compound, symmetry, system, method, remark, result, measured
Cd, Fm-3m, -, PW91, doubtful, Fermi velocity averaged over the Fermi surface 14.26 10⁵ m/s; total energy relative to the hexagonal close-packed (A3) phase 17.19 meV per atom, -
TlTeCl, -, sheet, PBE, -, IP 6.56 eV, -
hcp Zn, P63/mmc, -, LDA (VWN), -, theoretical E_gap 0.00 eV, "band gap 0 eV (a metal, no gap)"
tetragonal BiNaO6Sn2, P4mm, -, r2SCAN, -, ρ 6.954 g/cm³; mean NN distance 2.106 angstrom; lattice parameter a 5.754 angstrom; c lattice constant 4.078 angstrom; average distance from the Sn site to its 6 nearest neighbors 2.048 angstrom, -
clausthalite (PbSe), -, -, PBEsol, -, atomic volume 28.4 Å³/atom, "volume 28.67 Å³/atom (298 K, diffraction)"
orthorhombic As2Mg3P2Sb2, Cmm2, +1% uniaxial strain along [010], PBEsol, -, average DOS within approximately ±0.2 eV of the Fermi level 0.251 states/eV per atom; E(ε) − E(0) 0.207 meV per atom; uniaxial stress σ (positive in tension) 0.314 GPa, -
cubic MgO8Sc4Zn, F-43m, -1.2% uniaxial strain along [001], rev-vdW-DF2, -, directionally averaged hole effective mass (harmonic mean) 1.071 mₑ, -
ZrNbN2, I41/amd, -, LDA, -, ρ 8.040 g/cm³; mean NN distance 2.207 angstrom; lattice parameter a 4.445 angstrom; c lattice constant 8.868 angstrom; minimum Nb–neighbor distance d_min 2.201 angstrom, -
trigonal BaPb2S3, P-3m1, -, AM05, doubtful, mean high-frequency relative permittivity 9.458, -
AlWCO, P3m1, -, PET-OMAD-S (machine-learned potential), -, lowest zone-centre optic mode frequency (negative when imaginary) 81.98 cm^-1, -
orthorhombic CdNa, Pmmn, -2.4% uniaxial strain along [100], MACE-MPA-0 (machine-learned potential), doubtful: it relaxed to a cell whose proportions differ from the given one's by over 8%, atomic volume 26.4 Å³/atom, -
hexagonal CoCu, P6_3/mmc, -, r2SCAN, -, magnetization M 0.90 Bohr magnetons per atom, -
alpha-N4Si3, -, -, GFN1-xTB (tight binding), -, electron effective mass 0.88 mₑ, "N4Si3 (amorphous): electron mass 0.5 m_e (film, approximate value)"
Sr2Cu3O5, Immm, -, PBEsol, -, lattice parameter a 3.410 angstrom; lattice constant b 3.914 angstrom; c lattice constant 18.35 angstrom; ρ 6.045 g/cm³; mean NN distance 2.071 angstrom; minimum first-shell distance around Sr 2.586 angstrom, -
BAlN2, P-4m2, -1% biaxial strain in the (001) plane, PBE+D3(BJ), -, electron effective mass 0.42 mₑ, -
hexagonal Al5CuIr, P-6m2, +4.5% biaxial strain in the (0001) plane, PET-OMAD-S (machine-learned potential), -, E(ε) − E(0) 21.70 meV per atom; avg. in-plane stress (+ = tension) 4.838 GPa, -